With revPBE, we obtain for GdAg2 (I4/mmm) (remark: in its own antiferromagnetic order) a net spin moment of 0.00 Bohr magnetons per atom.
Calculations on Y2C electride with r2SCAN+D3 yield a net spin moment of 0.10 Bohr magnetons per atom.
Calculations on LaIr3 (R-3m) with r2SCANh yield a net spin moment of 0.00 Bohr magnetons per atom.
With HSE06, we obtain for CrCl2 (Pnnm) (remark: in its own antiferromagnetic order) a net spin moment of 0.00 Bohr magnetons per atom.
With PBE+D3, we obtain for orthorhombic LaFeO3 (remark: in its own antiferromagnetic order) a net spin moment of 0.00 Bohr magnetons per atom. As measured, it has a saturation moment per atom of 0.0088 μB (orthorhombic perovskite, single crystal, in a saturating field, weak ferromagnetic moment of canted antiferromagnet, bulk).
With vdW-DF3-opt2, we obtain for Gd2O3 (Ia-3) a net spin moment of 0.00 Bohr magnetons per atom.
With optB86b-vdW, we obtain for Fe2TiO4 (Imma) a net spin moment of 0.03 Bohr magnetons per atom. As measured, Fe2TiO4 (ulvöspinel, Fd-3m) has a saturation moment per atom of 0.029 μB (in a saturating field, approximate; weak net moment of a nominal antiferromagnet).
Calculations on Mn2Al3Si3O11(OH)3 (P2_1/m) with MS2 (remark: in its own antiferromagnetic order) yield a net spin moment of 0.00 Bohr magnetons per atom.
Calculations on MgCu2-type ZrZn2 with HSEsol yield a net spin moment of 0.36 Bohr magnetons per atom. Experiment gives it a saturation moment per atom of 0.04 μB (0 K, sample A).
Calculations on filled skutterudite PrRu4P12 with PBEsol (remark: 4f moments left out) yield a net spin moment of 0.00 Bohr magnetons per atom.
With r2SCAN+rVV10, we obtain for olivine LiFePO4 (remark: in its own antiferromagnetic order) a net spin moment of 0.00 Bohr magnetons per atom. When LiFePO4 (Pnma) is measured, the saturation moment per atom is 0.6286 μB (orthorhombic olivine, single crystal, in a saturating field, 5 K, pulsed-field magnetization).
Calculations on Co2SiO4 (Pnma) with B3LYP yield a net spin moment of 0.21 Bohr magnetons per atom.
Calculations on D88 Ti5Si3 with vdW-DF2 yield a net spin moment of 0.00 Bohr magnetons per atom.
With optB86b-vdW, we obtain for LuCoC2 (Amm2) a net spin moment of 0.00 Bohr magnetons per atom.
With r2SCANh, we obtain for FeAl2O4 spinel (remark: in its own antiferromagnetic order) a net spin moment of 0.00 Bohr magnetons per atom.
With vdW-DF3-opt2, we obtain for CuCd(SeO3)2 (P2_1/c) (remark: in its own antiferromagnetic order) a net spin moment of 0.00 Bohr magnetons per atom.
Calculations on CrF2 (P21/c) with PBE+U (remark: in its own antiferromagnetic order) yield a net spin moment of 0.00 Bohr magnetons per atom.
With LAK, we obtain for Ba2NiWO6 (Fm-3m) (remark: in its own antiferromagnetic order) a net spin moment of 0.00 Bohr magnetons per atom.
With MS2, we obtain for Na2Ti2As2O (I4/mmm) (remark: in its own antiferromagnetic order) a net spin moment of 0.00 Bohr magnetons per atom.
Calculations on BaFeSi4O10 (P4/ncc) with MS2 yield a net spin moment of 0.25 Bohr magnetons per atom.
With rev-vdW-DF2, we obtain for tolbachite (CuCl2) (C2/m) (remark: in its own antiferromagnetic order) a net spin moment of 0.00 Bohr magnetons per atom.
With revPBE, we obtain for orthorhombic FeSi2 a net spin moment of 0.00 Bohr magnetons per atom.
With HSEsol, we obtain for L12 ScRh3 a net spin moment of 0.00 Bohr magnetons per atom.
Calculations on rocksalt MnO (Fm-3m) with LDA (remark: in its own antiferromagnetic order) yield a net spin moment of 0.00 Bohr magnetons per atom.